Hg<sub>3</sub>MgS<sub>3</sub>Te (space group Pmn2<sub>1</sub>) (keeping the CdHg<sub>3</sub>S<sub>3</sub>Te lattice) was studied in HSE06, where its calculated bandgap energy equals 1.09 eV.
Within HSE06, ZnMg<sub>6</sub>O<sub>7</sub> (space group R-3m) (P = 2 GPa) is found to have a calculated bandgap energy of 5.49 eV.
N<sub>3</sub>Cl (space group Cmc2<sub>1</sub>) was studied in rVV10, where its calculated bandgap energy equals 1.91 eV.
Within HSE06, Pb<sub>2</sub>Sn<sub>5</sub>Si<sub>3</sub> (space group R3m) (keeping the Sn<sub>5</sub>Ge<sub>2</sub>Si<sub>3</sub> lattice) is found to have a calculated bandgap energy of 0.00 eV.
PbLaKF<sub>6</sub> (space group P3) was studied in r2SCAN+rVV10 (remark: doubtful), where its calculated bandgap energy equals 5.59 eV.
Within TASK, AlBN2 (space group R3m) (+1.6% uniaxial strain along [0001]) is found to have a calculated bandgap energy of 4.29 eV.
CuBSSe (space group Cc) was studied in HSE06, where its calculated bandgap energy equals 2.37 eV.
zincblende BAs (+0.8% uniaxial deformation along [110]) was studied in DD-RSH-CAM, where its calculated bandgap energy equals 1.76 eV. In the lab, unstrained BAs (zincblende, F-43m) shows a band gap of 1.82 eV.
Within r²SCAN, In2AlGaS4 (space group P1) is found to have a calculated bandgap energy of 0.90 eV.
In<sub>2</sub>Ta (space group P4/mmm) was studied in HSE06, where its calculated bandgap energy equals 0.00 eV.
BeMgGe<sub>2</sub>P<sub>4</sub> (space group I-4) (keeping the MgBeSi<sub>2</sub>P<sub>4</sub> lattice) was studied in HSE06, where its calculated bandgap energy equals 1.86 eV.
Within HSE06, Zn<sub>2</sub>Cu<sub>4</sub>Si<sub>2</sub>Se<sub>5</sub>S<sub>3</sub> (space group P1) (sheared by +4.5% between the [001] and [100] axes) is found to have a calculated bandgap energy of 2.07 eV.
SnHfS<sub>3</sub>Se (space group Cm) was studied in HISS, where its calculated bandgap energy equals 1.73 eV.
KNaHfF6 (space group P312) was studied in MS1, where its calculated bandgap energy equals 7.87 eV.
Within PBEsol, VGeO<sub>4</sub> (space group I-4) (-3% uniaxial deformation along [001]) is found to have a calculated bandgap energy of 0.00 eV.
Within M11-L, CdMg<sub>3</sub>Te<sub>4</sub> (space group P-43m) is found to have a calculated bandgap energy of 2.90 eV. Experiment gives CdMg3Te4 (alloy, F-43m) a band gap of 2.8 eV (film).